When Ag5 Zr1 (space group Cmmm) is calculated with AM05, the average DOS within approximately ±0.2 eV of the Fermi level is 0.733 states/eV per atom.

We ran r2SCAN meta-GGA on Ni5 Ta1 (space group P6̄2m) (under uniaxial strain of -4.5% in the [0001] direction) (remark: doubtful: the average over energy may be far from the value at the Fermi level itself, and can even change the other way) and found that its average DOS within approximately ±0.2 eV of the Fermi level is 0.723 states/eV per atom.

When Br1 Cs2 I1 Li2 O1 (space group I4mm) is calculated with r2SCAN+D3(BJ)-ATM, the volume per atom is 28.3 Å³/atom.

When Ga1 S1 (space group Pnnm) is calculated with DFT-LDA, the calculated E_g is 1.63 eV. Experiment gives Ga1 S1 (P63/mmc) a band gap of 2.53 eV.

We ran SevenNet-0 (machine-learned potential) on Cu1 Ir1 Zr1 (space group Cmcm) and found that its enthalpy of formation is -0.55 eV per atom.

We ran r2SCAN-L on Mg6LaZr (space group P4/mmm) and found that its calculated E_g is 0.00 eV.

We ran HSE06 hybrid DFT on GdPd2In (space group Fm-3m) and found that its total magnetic moment per atom is 1.81 μ_B/atom.

When Ir1 Pt1 W2 (space group Cmmm) is calculated with PET-OMat-S (machine-learned potential), the enthalpy of formation is -0.24 eV per atom.

When B2 Ba1 Mg1 O5 (space group C2) (-0.5% isotropic strain within the (100) plane) is calculated with GGA-PBEsol, the calculated E_g is 4.40 eV.

When ordered PbGe₀.₂₅Sn₀.₇₅ (space group Cmm2) is calculated with HSE06 hybrid DFT, the frequency of the lowest Γ-point optical mode (negative values denote imaginary frequencies) is 16.37 1/cm.

We ran MACE-MPA-0 (machine-learned potential) on Ag2 Ca1 S1 Se3 Si1 (space group P1) and found that its compression modulus is 18 GPa.

We ran HISS on Ag3 Ni2 Rh1 (space group P4/mmm) (remark: doubtful) and found that its frequency of the lowest Γ-point optical mode (negative values denote imaginary frequencies) is 63.54 1/cm.

We ran HSE06 hybrid DFT on Ti2MoGeSi5 (space group C2) and found that its volume per atom is 13.9 Å³/atom.

When Ag (+1.5% isotropic strain within the (111) plane) is calculated with LAK, the product of resistivity and electron mean free path in the ab plane is 9.239 10⁻¹⁶ Ω m², the ρ_0λ along c is 9.120 10⁻¹⁶ Ω m², the energy relative to the unstrained structure is 3.472 meV per atom and the average in-plane stress (σ_xx + σ_yy)/2 (tensile > 0) is 1.657 GPa.

When SrPb2Bi (space group P4/mmm) is calculated with r2SCAN meta-GGA, the volume per atom is 31.8 Å³/atom.

When wolframite-type InTaO₄ is calculated with PET-OMat-S (machine-learned potential), the volume per atom is 12.5 Å³/atom. As measured, it has a volume of 11.98 Å³/atom (diffraction).

We ran HSE06 hybrid DFT on Cl6 Li1 Rb1 Sn1 (space group P312) (pressure: 1 GPa) and found that its calculated direct band gap is 4.497 eV.

We ran r2SCAN meta-GGA on L12 Fe₃Ge ((001) plane strained biaxially by +1.6%, remaining dimensions unchanged) (remark: without LO-TO splitting) and found that its maximum zone-center phonon frequency (no LO-TO splitting) is 284 1/cm.

When Mg4ZnCdS6 (space group C2/m) is calculated with GGA-PBEsol, the static dielectric constant is 23.8.

When Mg3Cd3Se5Te (space group P3m1) (-2.4% uniaxial strain along [0001]) is calculated with DFT-LDA, the volume per atom is 27.5 Å³/atom.

When AgCu2AuSn2 (space group I4mm) (+1.8% shear strain between [110] and [001]) is calculated with r2SCAN meta-GGA, the average DOS within approximately ±0.2 eV of the Fermi level is 0.296 states/eV per atom, the energy relative to the unstrained structure is 0.376 meV per atom and the shearing stress is 0.358 GPa.

When Cl1 F5 Ge2 (space group I4mm) is calculated with evGW0@PBEsol, the calculated direct band gap is 6.544 eV.

We ran r2SCAN-L on Co3 Cr1 (space group Pm3̄m) and found that its volume per atom is 10.3 Å³/atom.

When Cu2 Se3 Si1 (space group Imm2) (lattice parameters set to Cu₂SiS₃ values) is calculated with HSE06 hybrid DFT, the calculated E_g is 0.75 eV.